DFT results

Calculations on orthorhombic Al2ZnCu3 (space group Imma) (-3.6% equibiaxial strain in (001)) with MACE-MPA-0 (machine-learned potential) yield a volume of 13 Å³ per atom. Calculations on TaNiGa (space group Cmcm) (-1% biaxial strain in the (010) plane) with PBEsol yield a volume of 14 Å³ per atom. With PBEsol, we obtain for cubic Hf4BO3 (space group Pm-3m) a volume of 12 Å³ per atom. With HSE12, we obtain for orthorhombic GaIn2La6Ge (space group F222) a volume of 30 Å³ per atom. Calculations on PtTe2 (space group P-3m1) with PBEsol yield a volume of 24 Å³ per atom. Experiment gives it a volume of 24.43 Å³/atom (diffraction). Calculations on cubic MgNiPtTi (space group F-43m) with r²SCAN yield a volume of 15 Å³ per atom. With HSE06, we obtain for Pb3Cd2S3Te2 (space group R3m) (+3% uniaxial strain along [1-100]) a volume of 28 Å³ per atom. Calculations on AlW4 (space group I4/m) with r²SCAN yield a volume of 16 Å³ per atom. With vdW-DF-cx, we obtain for SnBiS (space group C2/m) (at 1.5 GPa) a volume of 29 Å³ per atom. With MACE-MPA-0 (machine-learned potential), we obtain for orthorhombic Mn3P (space group Cmcm) (-1.6% [010] uniaxial strain) a volume of 12 Å³ per atom. Experimentally, unstrained Mn3P (I-4) has a volume of 12.13 Å³/atom (diffraction). Calculations on orthorhombic PdNbSi (space group Pnma) (-1% [100] uniaxial strain) with HSE06 yield a volume of 15 Å³ per atom. With r²SCAN, we obtain for orthorhombic Tl2BaO4 (space group Cmcm) (+1% [001] uniaxial strain) a volume of 16 Å³ per atom. Calculations on Sr8SnPbO12 (space group R-3) (-2% uniaxial strain along [11-20]) with PET-MAD-S 1.6+D3(BJ) (machine-learned potential) yield a volume of 15 Å³ per atom. Calculations on orthorhombic Na3ClI2 (space group Imm2) with MACE-MPA-0 (machine-learned potential) (remark: doubtful: it relaxed to a cell whose proportions differ from the given one's by over 8%) yield a volume of 39 Å³ per atom. Calculations on orthorhombic Al4Se4TeS (space group Pmm2) (-1.5% equibiaxial strain in (100)) with r²SCAN yield a volume of 27 Å³ per atom. With PET-OMat-S (machine-learned potential), we obtain for tetragonal Mn4KAs3 (space group P4/mmm) (remark: doubtful: it relaxed to a cell whose proportions differ from the given one's by over 8%) a volume of 19 Å³ per atom.